[PBE] O₂SrZn in P3m1, external pressure of 0.5 GPa (remark: doubtful): hole effective mass (harmonic mean over directions) = 5.385 m0
[PBEsol] Mg₄O₈SiSn in F4̄3m: enthalpy of formation = -2.54 eV atom⁻¹
[LDA] HfSSe, sheet: hole effective mass (harmonic mean over directions) = 0.176 m0
[PET-MAD-S 1.6 (machine-learned potential)] AlAsIn₂P₂ in P3m1: polycrystalline shear modulus in the Voigt-Reuss-Hill approximation = 31.99 GPa, Hill Young's modulus E_H = 82.66 GPa, elastic tensor component C11 = 113.8 GPa, elastic tensor component C12 = 45.57 GPa, elastic tensor component C13 = 36.87 GPa, elastic tensor component C33 = 129.9 GPa
[PBEsol] GeHf₂O₈Ti in Cm (remark: doubtful): hole effective mass (harmonic mean over directions) = 5.071 m0
[PBEsol] GeHfO₄ in P4̄2₁m, +2.4% (001) biaxial strain, out-of-plane dimension fixed: avg. NN distance r_NN = 1.949 angstrom, minimum distance from Hf to its nearest neighbors = 2.059 angstrom, longest Hf bond length in the first coordination shell = 2.106 angstrom
[BLYP] MoO₆W in P4mm, +1.6% [100] uniaxial strain, lateral dimensions fixed: elastic strain energy = 3.360 meV per atom, uniaxial stress (tension positive) = 4.603 GPa
[PBE+D3(BJ)] In in Pm3̄m, external pressure of 1 GPa: V/N = 26.9 Å3/atom; vs experimental value: In (I4/mmm) at ambient pressure: volume 26.02 Å³/atom (diffraction)
[PBEsol] pyrochlore Hf₂O₇Y₂ in Fd3̄m, external pressure of 8 GPa: wavenumber of the lowest-lying optical phonon at the Brillouin zone centre (negative if imaginary) = 80.15 cm⁻¹
[PET-OMat-S (machine-learned potential)] BaGaGeH in P3m1, +1.5% biaxial strain in the (11-20) plane (remark: without LO-TO splitting): highest Γ-point phonon frequency = 1110 cm⁻¹
[LDA] Si8Ge7C in F-43m, +2% biaxial strain in the (001) plane: calculated electronic band gap = 0.00 eV
[PBE] S₂Se₃Sn₈Te₃ in Pmm2, biaxial ε_∥ = +1%, (010) plane: a = 4.390 angstrom, b = 8.635 angstrom, lattice parameter c = 12.70 angstrom, ρ = 5.634 g cm⁻³, avg. NN distance r_NN = 2.887 angstrom, minimum distance from Te to its nearest neighbors = 3.041 angstrom
[PBEsol] Bi₂La in Cmce (remark: without LO-TO splitting): highest Γ-point phonon frequency = 131 cm⁻¹
[r2SCAN] O₂Zr in Pca2₁ (remark: doubtful: it includes the strain energy of another functional's geometry): ΔE vs. fluorite phase = -38.86 meV per atom
[WC] rock-salt SY: V/N = 20.4 Å3/atom; vs experimental value: volume 20.65 Å³/atom (diffraction)
[PBEsol] FeNiPt in Imm2: enthalpy of formation = -0.15 eV atom⁻¹
[LDA] CdHgMgS₃ in P3m1: hole effective mass (harmonic mean over directions) = 0.263 m0, polycrystalline shear modulus in the Voigt-Reuss-Hill approximation = 15.95 GPa, Hill Young's modulus E_H = 44.26 GPa, elastic tensor component C11 = 94.37 GPa, elastic tensor component C12 = 56.73 GPa
[r2SCAN] CSi₇ in Amm2: V/N = 17.4 Å3/atom
[PBE+D3(BJ)] Te₃Y in Cmcm, +1.5% shear, axes [010] and [001]: avg. NN distance r_NN = 3.090 angstrom, minimum distance from Te to its nearest neighbors = 3.023 angstrom, longest Te bond length in the first coordination shell = 3.281 angstrom
[r2SCAN] cubic AlCs₃F₆: static relative permittivity = 9.4
[BLYP] N₅Ti₃Zr₂ in R3̄m, external pressure of 1.5 GPa: calculated electronic band gap = 0.00 eV
[AM05] LiMn2S4 in Fd-3m: largest local magnetic moment (spin contribution) = 2.472 μ_B
[rev-vdW-DF2] MoW₃ in P2/m, biaxial ε_∥ = -1.6%, (100) plane: calculated electronic band gap = 0.00 eV
[LDA] WMoS2Se2 in P-6m2: V/N = 18.1 Å3/atom